Computed values

crystal  symmetry  case  theory  result  measured
Be₃SrO₄  P6̄2c  -  PBEsol  volume 10.1 Å³ per atom  volume = 10.21 Å³/atom (diffraction)
MoKF₄  Cmcm  -  PBE  largest atomic moment 1.61 μB; magnetisation 0.00 T; lead of parallel spins over the best other order -86 meV per magnetic atom  -
SrMgBiSb  Pnma  -  r2SCAN  volume 31.5 Å³ per atom  -
VFeMnO₅  C2/c  -  r2SCAN+U  largest atomic moment 4.15 μB; magnetisation 0.00 T; lead of parallel spins over the best other order -103 meV per magnetic atom  -
monoclinic WCoSr₂O₆  -  -  r2SCAN+U  largest atomic moment 2.62 μB; magnetisation 0.00 T; lead of parallel spins over the best other order -9 meV per magnetic atom  ordered moment = 2.35 μB (powder, for Co, 4 K, neutron diffraction)
Sb₂Te₃  Cmcm  -  rev-vdW-DF2  volume 30.2 Å³ per atom  Sb2Te3 (R-3m): volume = 31.24 Å³/atom (diffraction)
Ga₅CoY  P4/mmm  compare: unasked  RPBE  volume in RPBE 18.01 Å³ per atom; formation energy in RPBE -0.436 eV per atom  -
MnZr₅Sb₃  P6̄2m  -  r2SCAN  density 7.64 g/cm³; energy above competing phases 55 meV/atom; cohesive energy 5.02 eV/atom; states at Fermi level 0.57 per eV per atom  -
Al3O3(BO3)  P63/m  -  HSE06  net moment 0.00 μB per atom  -
Os₂Eu  Fd3̄m  -  r2SCAN  density 15.97 g/cm³; energy above competing phases 54 meV/atom; cohesive energy 6.09 eV/atom; states at Fermi level 0.63 per eV per atom  -
Mg₂SiS₄  I4̄  -  HSE06  computed band gap 3.99 eV  -
VLaOSe₂  C2/m  -  HSE06  computed band gap 0.76 eV  -
LaLiO₂  P2₁/c  compare: mixture  RPBE  volume in RPBE 13.72 Å³ per atom; formation energy in RPBE -2.655 eV per atom  -
Tl₃K₂I₇  P2/m  -  HSE06  computed band gap 1.55 eV  -
NiLu  I4₁/amd  -  r2SCAN  density 10.49 g/cm³; energy above competing phases 11 meV/atom; cohesive energy 4.93 eV/atom; states at Fermi level 0.69 per eV per atom  -
Fe₃MnLi₃O₈  R3̄m  -  r2SCAN+U  density 4.26 g/cm³; energy above competing phases 47 meV/atom  -
W₉Fe₂Cs₃O₃₀  P1  -  r2SCAN+U  energy of formation -2.18 eV per atom  -
ScGdS₃  Pnma  -  PBE  computed least direct gap 1.24 eV  band gap = 2.1 eV (optical band gap)
Bi₂InKCs₂  Ibam  -  PBE  density 4.86 g/cm³; cohesive energy 2.02 eV/atom  -
Cs3Fe4F12  Cm  -  r2SCAN+rVV10  computed band gap 0.25 eV  -
In₂Zr  I4₁/amd  -  r2SCAN  volume 22.1 Å³ per atom  -
Zr₅Tl₂Se₈Br₆  P3̄  -  HSE06  computed band gap 1.10 eV  -
ilmenite-type MnGeO₃  -  -  r2SCAN+U  computed band gap 2.58 eV  -
Re₂Na₇N₇  P1̄  -  HSE06  computed band gap 2.54 eV  -
LiRbO  Pnma  -  r2SCAN+rVV10  shear modulus 15 GPa; Young's modulus 41 GPa  -
Cr₂ScO₃Cl₃  Pmmn  -  r2SCAN+rVV10  shear modulus 30 GPa; Young's modulus 74 GPa  -
PdPtI4  C2/c  -  HSE06  computed least direct gap 1.71 eV  -
orthorhombic CuSrO₂  -  transition: Néel  r2SCAN linear response, mean field  mean-field Néel temperature by linear response 483 K  -
CsN5  Cm  -  HSE06  energy of formation 0.04 eV per atom  -
Hf₆MgSc₂  C2/m  -  r2SCAN  volume 22.6 Å³ per atom  -
GaCoCs₂O₄  C2  -  r2SCAN+U  net moment 0.00 μB per atom  -
PdRh₃Mn₃Hf  R3m  -  r2SCAN  volume 15.1 Å³ per atom  -